Simulation summary

formula  space group  system  method  remark  result  experiment
ε-InSe  P-6m2  +1.12% shear strain between [1-100] and [0001]  rVV10  -  lowest optical phonon at the zone centre (negative if imaginary) 18.80 cm⁻¹  -
NiAs-type NbS  #194  uniaxial strain ε = +2% along [1-100]  HISS  -  lowest optical phonon at the zone centre (negative if imaginary) 156.7 cm⁻¹  -
Cd3Ga2  #164  using the Ag3Ga2 cell parameters  PBEsol  -  lowest optical phonon at the zone centre (negative if imaginary) 55.65 cm⁻¹  -
delta-Al3Ni2  P-3m1  -3% uniaxial strain along [11-20]  PBEsol  -  lowest optical phonon at the zone centre (negative if imaginary) 201.7 cm⁻¹  -
Ti2NbAl3  #164  -  PBEsol  -  lowest optical phonon at the zone centre (negative if imaginary) 97.55 cm⁻¹; resistivity from phonons at 300 K (in the basal plane) 48.15 μΩ cm; resistivity from phonons at 300 K (along c) 35.53 μΩ cm; electron-phonon coupling constant λ 0.450; electrons' mean free path at 300 K 3.803 nm  -
Mg5CdS2Se2Te2  #1  using the Mg5ZnS2Se2Te2 cell parameters  PET-OMAD-S (machine-learned potential)  -  lowest optical phonon at the zone centre (negative if imaginary) 36.00 cm⁻¹  -
ScCoPdIn  #216  -  r2SCAN  -  lowest optical phonon at the zone centre (negative if imaginary) 139.5 cm⁻¹  -
Ru2PtAl3  #65  under 3 GPa pressure  HSE06  -  lowest optical phonon at the zone centre (negative if imaginary) 116.0 cm⁻¹  -
CsBeP  #187  -  PET-MAD-S 1.6 (machine-learned potential)  -  lowest optical phonon at the zone centre (negative if imaginary) 96.74 cm⁻¹  -
LaTiPt2Ge2  #164  -  HSE06  -  lowest optical phonon at the zone centre (negative if imaginary) -26.75 cm⁻¹  -
SrHgSn  P63mc  +2% uniaxial strain along [0001], other dimensions held  HSE06  -  lowest optical phonon at the zone centre (negative if imaginary) 43.18 cm⁻¹  -
Ti4RuPd  #123  -  HISS  -  lowest optical phonon at the zone centre (negative if imaginary) 109.0 cm⁻¹  -
MgLaNi2P2  #164  -1.5% isotropic strain within the (11-20) plane  r2SCAN  -  lowest optical phonon at the zone centre (negative if imaginary) 118.0 cm⁻¹  -
Mg4Se3Te  Cm  -  PBEsol  -  lowest optical phonon at the zone centre (negative if imaginary) 44.47 cm⁻¹; mean electronic relative permittivity 5.006; long-wavelength refractive index (mean over directions) 2.237  -
Pt7Cu  #225  -  PET-OMat-S (machine-learned potential)  -  lowest optical phonon at the zone centre (negative if imaginary) 72.57 cm⁻¹  -
CH2As4  #6  -  HSE06+D3(BJ)  -  lowest optical phonon at the zone centre (negative if imaginary) -64.35 cm⁻¹  -
MgCuP  #186  -  r2SCAN  -  lowest optical phonon at the zone centre (negative if imaginary) 114.7 cm⁻¹; mean lattice thermal conductivity at 300 K 2.034 W/(m K); lattice thermal conductivity across the c axis at 300 K 1.933 W/(m K); lattice thermal conductivity along the c axis at 300 K 2.237 W/(m K); mean lattice thermal conductivity at 300 K with a single isotope of each element 2.044 W/(m K)  MgCuP (Pnma): thermal conductivity = 2.5 W/(m K) (polycrystal, 340 K, less the electrons' part, total conductivity less Wiedemann-Franz part)
NbSiP  #129  -  vdW-DF-C09  -  lowest optical phonon at the zone centre (negative if imaginary) 111.2 cm⁻¹  -
Sr2RuInO6  Fm-3m  on the lattice of Sr2RuAlO6  SevenNet-0 (machine-learned potential)  -  lowest optical phonon at the zone centre (negative if imaginary) -216.7 cm⁻¹  -
NaGaH4  #63  -  r2SCAN  -  lowest optical phonon at the zone centre (negative if imaginary) 35.90 cm⁻¹; mean electronic relative permittivity 2.796; long-wavelength refractive index (mean over directions) 1.672  -
CsNaO  #129  -  LDA  doubtful: it relaxed to a cell whose proportions differ from the given one's by over 8%  lowest optical phonon at the zone centre (negative if imaginary) 49.12 cm⁻¹  -
NbO  #221  -  SOGGA11  -  lowest optical phonon at the zone centre (negative if imaginary) 125.1 cm⁻¹  -
Ba2AgAuO4  #12  -  HSE06  -  lowest optical phonon at the zone centre (negative if imaginary) 45.93 cm⁻¹  -
ordered In0.2Al0.8P  #44  [100], [001] shear strain component = +6.75%  PBEsol  -  lowest optical phonon at the zone centre (negative if imaginary) 71.16 cm⁻¹  -
WRuIrCo  #47  -  SevenNet-0 (machine-learned potential)  -  lowest optical phonon at the zone centre (negative if imaginary) 74.13 cm⁻¹  -
MgBi2Te4  #166  -  HSE06+D3  -  lowest optical phonon at the zone centre (negative if imaginary) 28.38 cm⁻¹  -
4H-Ag  -  uniaxial strain ε = +2.4% along [11-20]  PBEsol  -  lowest optical phonon at the zone centre (negative if imaginary) 51.66 cm⁻¹  -
MgMn3STe3  Amm2  -  PBEsol  not the ground state  lowest optical phonon at the zone centre (negative if imaginary) 31.51 cm⁻¹  -
TaNbCo4Al6  #139  -0.5% isotropic strain within the (100) plane  PET-OMAD-S (machine-learned potential)  -  lowest optical phonon at the zone centre (negative if imaginary) 119.7 cm⁻¹  -
RbLiMgS2  #119  -  PET-OMAD-S (machine-learned potential)  -  lowest optical phonon at the zone centre (negative if imaginary) 61.98 cm⁻¹; mean lattice thermal conductivity at 300 K 2.178 W/(m K); lattice thermal conductivity across the c axis at 300 K 2.844 W/(m K); lattice thermal conductivity along the c axis at 300 K 0.845 W/(m K); mean lattice thermal conductivity at 300 K with a single isotope of each element 2.235 W/(m K)  -
α-BiFeO3  -  uniaxial strain ε = -0.5% along [0001]  MACE-MPA-0 (machine-learned potential)  -  lowest optical phonon at the zone centre (negative if imaginary) 82.58 cm⁻¹  -
BAl4N2As3  I-4m2  -  HSE06  -  lowest optical phonon at the zone centre (negative if imaginary) 87.82 cm⁻¹  -